Simulation summary

* rocksalt NaH: PBEsol a-axis length 4.791 angstrom, ρ 1.449 g/cm^3, mean nearest-neighbour (NN) spacing 2.396 angstrom, mean Na–neighbor distance (6 nearest neighbors) 2.396 angstrom [measured: a = 4.879 Å (fcc), density 1.36 g/cm³ (rock-salt)]
* tetragonal PbTiO$_3$ (P4mm): PBEsol a-axis length 3.872 angstrom, c lattice constant 4.178 angstrom, ρ 8.035 g/cm^3, mean nearest-neighbour (NN) spacing 1.998 angstrom, distance from lead to the closest atom in its first coordination shell 2.516 angstrom, distance from lead to the furthest atom in its first coordination sphere 2.777 angstrom [measured: a = 3.904, c = 4.152 Å (tetragonal perovskite, 300 K), density 7.82 g/cm³ (macedonite, tetragonal perovskite)]
* shandite Ni$_3$Sn$_2$S$_2$, biaxial ε$_∥$ = -0.75%, (0001) plane: PBEsol a-axis length 5.384 angstrom, c lattice constant 13.09 angstrom, ρ 7.241 g/cm^3, mean nearest-neighbour (NN) spacing 2.314 angstrom, distance from sulfur to the closest atom in its first coordination shell 2.165 angstrom, distance from sulfur to the furthest atom in its first coordination sphere 2.165 angstrom [measured: unstrained Ni3Sn2S2 (R-3m): a = 5.461, c = 13.188 Å; unstrained Ni3Sn2S2 (rhombohedral, R-3m): density 6.97 g/cm³ (calculated from X-ray cell)]
* cubic BAs (F-43m), at 4 GPa: PBEsol a-axis length 4.726 angstrom, ρ 5.395 g/cm^3, mean nearest-neighbour (NN) spacing 2.046 angstrom, distance from arsenic to the closest atom in its first coordination shell 2.046 angstrom, distance from arsenic to the furthest atom in its first coordination sphere 2.046 angstrom, volumetric change -2.667 % [measured: BAs (F-43m) at ambient pressure: density 5.22 g/cm³; BAs (cubic, F-43m) at ambient pressure: a = 4.777 Å (298 K)]